Computed values

Q: What does r2SCAN+D3(BJ)+SOC give for ScPt2In (space group Cmcm)?
A: The formation energy is -1.00 eV per atom.

Q: What does DFT-HSE06 give for Au3AgBr3I (space group Cm)?
A: The computed min. direct gap is 3.748 eV.

As measured, unstrained AlRu (Pm-3m) has a band gap of 0 eV (metallic, no gap).
Q: What does DFT-r2SCAN give for B2 AlRu (-4.5% uniaxial deformation along [111], cell otherwise fixed)?
A: The computed electronic band gap is 0.00 eV.

Task: estimate the DFT-r2SCAN result for Ti2N (space group P-3m1).
Answer: density of states within about 0.2 eV of the Fermi energy 0.956 states/eV per atom and average Fermi velocity 2.319 10⁵ m/s

Q: What does PET-OMat-S+D3(BJ) (machine-learned potential) give for Al4NP3 (space group Amm2)?
A: The Debye temperature derived from elastic moduli is 563.5 K.

Task: estimate the DFT-HSE06 result for AgCd2AlTe4 (space group I-42m) (+3% biaxial strain in the (001) plane).
Answer: lowest zone-center optical phonon frequency (negative if imaginary) 35.77 cm-1

Task: estimate the optB86b-vdW result for Pb2Ta2CGe3 (space group Pmm2).
Answer: atomic volume 24.9 Å3/atom

Task: estimate the DFT-PBEsol result for MgCdSn2P4 (space group I-4).
Answer: m_e* 0.09 m_e

Task: estimate the DFT-PBEsol result for ZnHgSTe (space group I212121) (+1.5% uniaxial deformation along [001]).
Answer: strain energy per atom 0.626 meV/atom and stress along the uniaxial loading direction (positive for tension) 0.519 GPa

Q: What does SCAN give for LuSeF (space group P63/mmc)?
A: The computed electronic band gap is 2.40 eV.

Q: What does PET-OMAD-S+D3(BJ) (machine-learned potential) give for TiSn2S2Se4 (space group P3m1) (remark: without LO-TO splitting)?
A: The ω_max(Γ) is 328 cm-1.

Task: estimate the DFT (LDA) result for RuCoAl (space group Cmcm).
Answer: net spin moment 0.51 Bohr magnetons per atom